DFT results

Task: estimate the PBE result for ordered VTa0.5Nb0.5O4 (space group C2/m, no. 12) (under uniaxial strain of -1.5% in the [100] direction).
Answer: lattice constant a 9.301 Å, lattice constant b 6.054 Å, lattice constant c 4.763 Å, density 6.239 g/cm³, mean distance to the nearest neighbour 2.001 Å and shortest distance from Nb to its first shell of neighbours 1.997 Å

Q: What does PBEsol give for Al4P2BiSb (space group Pmm2, no. 25) (under uniaxial strain of -2.4% in the [010] direction)?
A: The lattice constant a is 4.136 Å, the lattice constant b is 8.068 Å, the lattice constant c is 5.932 Å, the density is 4.199 g/cm³, the mean distance to the nearest neighbour is 2.470 Å and the shortest distance from Bi to its first shell of neighbours is 2.662 Å.

Task: estimate the PBEsol result for Ru7Co (space group Amm2, no. 38) (under uniaxial strain of -0.5% in the [001] direction).
Answer: lattice constant a 2.679 Å, lattice constant b 8.409 Å, lattice constant c 9.173 Å, density 12.32 g/cm³, mean distance to the nearest neighbour 2.583 Å and shortest distance from Ru to its first shell of neighbours 2.573 Å

Task: estimate the PBE result for ordered Si0.5Ge0.5 (space group Imm2, no. 44).
Answer: lattice constant a 3.974 Å, lattice constant b 11.90 Å, lattice constant c 5.609 Å, density 3.785 g/cm³, mean distance to the nearest neighbour 2.399 Å and shortest distance from Si to another atom 2.367 Å

In the lab, GaAs (P63mc) shows a = 3.989, c = 6.564 Å (powder). In the lab, GaAs (zincblende, F-43m) shows a density of 5.32 g/cm³ (300 K).
Q: What does PBE give for wurtzite GaAs (space group P63mc)?
A: The lattice constant a is 4.052 Å, the lattice constant c is 6.675 Å, the density is 5.062 g/cm³ and the mean distance to the nearest neighbour is 2.485 Å.

Q: What does PBEsol give for ordered Al1.5Ga0.5O3 (space group R3, no. 146)?
A: The lattice constant a is 4.832 Å, the lattice constant c is 13.12 Å, the density is 4.631 g/cm³, the mean distance to the nearest neighbour is 1.873 Å, the shortest distance from O to its first shell of neighbours is 1.867 Å and the longest distance from O to its first shell of neighbours is 2.094 Å.

Q: What does PBE give for Ti3P2S3 (space group P-62m, no. 189) (biaxial ε_∥ = -1%, (0001) plane)?
A: The lattice constant a is 6.725 Å, the lattice constant c is 3.412 Å, the density is 3.749 g/cm³, the mean distance to the nearest neighbour is 2.428 Å, the shortest distance from P to its first shell of neighbours is 2.674 Å and the longest distance from P to its first shell of neighbours is 2.674 Å.

In experiments on unstrained CsGeCl3 (hexagonal), the density is 3.15 g/cm³ (298 K).
Q: What does PBE give for rhombohedral CsGeCl3 (biaxial ε_∥ = -1.5%, (0001) plane)?
A: The lattice constant a is 7.624 Å, the lattice constant c is 9.894 Å, the density is 3.120 g/cm³, the mean distance to the nearest neighbour is 2.692 Å, the shortest distance from Cs to its first shell of neighbours is 3.823 Å and the longest distance from Cs to its first shell of neighbours is 4.092 Å.

Task: estimate the PBE result for V5Cu4Ga4 (space group I4/m, no. 87).
Answer: lattice constant a 9.479 Å and lattice constant c 3.998 Å

Experimentally, ZnGa2S4 (I-4) has a = 5.274, c = 10.44 Å (defect chalcopyrite, 298 K, structure uncertain) and a density of 3.8 g/cm³ (thiogallate).
Task: estimate the PBE result for defect chalcopyrite ZnGa2S4.
Answer: lattice constant a 5.378 Å, lattice constant c 10.55 Å, density 3.624 g/cm³ and mean distance to the nearest neighbour 2.331 Å

Task: estimate the PBE result for Sc2GaBi3 (space group P-6m2, no. 187) (biaxial ε_∥ = -1.5%, (11-20) plane).
Answer: lattice constant a 4.638 Å, lattice constant c 9.070 Å, density 7.579 g/cm³, mean distance to the nearest neighbour 2.975 Å, shortest distance from Bi to its first shell of neighbours 3.003 Å and longest distance from Bi to its first shell of neighbours 3.176 Å

Q: What does PBEsol give for MgAg2GeTe4 (space group I-4, no. 82) (biaxial ε_∥ = -2.4%, (001) plane)?
A: The lattice constant a is 6.150 Å, the lattice constant c is 12.86 Å, the density is 5.619 g/cm³, the mean distance to the nearest neighbour is 2.659 Å, the shortest distance from Ge to its first shell of neighbours is 2.612 Å and the longest distance from Ge to its first shell of neighbours is 2.612 Å.

Q: What does PBE give for Rb2As3 (space group Fmmm)?
A: The lattice constant a is 9.323 Å, the lattice constant b is 10.29 Å, the lattice constant c is 15.52 Å, the density is 3.530 g/cm³ and the mean distance to the nearest neighbour is 2.919 Å.

Q: What does rev-vdW-DF2 give for Mn2Sb2Te5 (space group P-3m1)?
A: The lattice constant a is 4.188 Å, the lattice constant c is 16.96 Å, the density is 6.392 g/cm³, the mean distance to the nearest neighbour is 2.928 Å, the shortest distance from Mn to its first shell of neighbours is 2.870 Å and the longest distance from Mn to its first shell of neighbours is 2.910 Å.

Experimentally, YB2 (P6/mmm) has a = 3.304, c = 3.846 Å (AlB2 type) and a density of 5.07 g/cm³ (AlB2 type, X-ray density).
Task: estimate the PBEsol result for AlB2-type YB2.
Answer: lattice constant a 3.275 Å, lattice constant c 3.819 Å, density 5.174 g/cm³ and mean distance to the nearest neighbour 2.156 Å

Q: What does PBE+D3(BJ) give for SnSSe (space group Cm)?
A: The lattice constant a is 13.59 Å, the lattice constant b is 3.759 Å, the lattice constant c is 8.754 Å, the density is 5.267 g/cm³, the mean distance to the nearest neighbour is 2.625 Å and the β of the conventional cell is 103.6 °.

Q: What does PBE+U give for Ba2Mn3O5 (space group C2/m, no. 12)?
A: The lattice constant a is 5.686 Å, the lattice constant b is 19.42 Å, the lattice constant c is 3.634 Å and the β of the conventional cell is 129.4 °.

Q: What does PBE give for InAlO3 (space group P63/mmc, no. 194)?
A: The lattice constant a is 3.286 Å, the lattice constant c is 12.03 Å, the density is 5.603 g/cm³ and the mean distance to the nearest neighbour is 1.958 Å.

Q: What does PBE give for Fe7PdB4 (space group Amm2) (at 2.5 GPa)?
A: The lattice constant a is 4.305 Å, the lattice constant b is 7.196 Å, the lattice constant c is 7.244 Å, the density is 8.000 g/cm³, the mean distance to the nearest neighbour is 2.098 Å and the mean distance from the Pd site to its 15 nearest neighbours is 2.558 Å.

Task: estimate the PBE result for ordered Sn0.4Ge0.6Te (space group Cm, no. 8) (biaxial ε_∥ = +1.6%, (001) plane).
Answer: lattice constant a 14.77 Å, lattice constant b 4.402 Å, lattice constant c 10.63 Å, density 6.023 g/cm³, mean distance to the nearest neighbour 2.898 Å and shortest distance from Ge to its first shell of neighbours 2.823 Å

Task: estimate the PBE result for LaPbAlNbO6 (space group F-43m, no. 216) (at a pressure of 20 GPa).
Answer: lattice constant a 7.661 Å, density 8.303 g/cm³, mean distance to the nearest neighbour 2.033 Å, shortest distance from La to its first shell of neighbours 2.709 Å, longest distance from La to its first shell of neighbours 2.709 Å and change in volume -8.816 %

Task: estimate the r2SCAN result for SiSn (space group P3m1).
Answer: lattice constant a 4.224 Å, lattice constant c 21.07 Å, density 4.492 g/cm³, mean distance to the nearest neighbour 2.532 Å and shortest distance from Sn to another atom 2.589 Å

Task: estimate the PBE result for AlGa3O6 (space group Cm) (+2% uniaxial strain along [001]).
Answer: lattice constant a 12.18 Å, lattice constant b 3.041 Å, lattice constant c 5.955 Å, density 5.166 g/cm³, mean distance to the nearest neighbour 1.881 Å and shortest distance from Ga to its first shell of neighbours 1.857 Å

Task: estimate the PBEsol result for ordered SnS1.25Se0.75 (space group Cm, no. 8) (biaxial ε_∥ = -3%, (100) plane).
Answer: lattice constant a 12.86 Å, lattice constant b 7.325 Å, lattice constant c 7.153 Å, density 5.133 g/cm³, mean distance to the nearest neighbour 2.581 Å and shortest distance from S to its first shell of neighbours 2.549 Å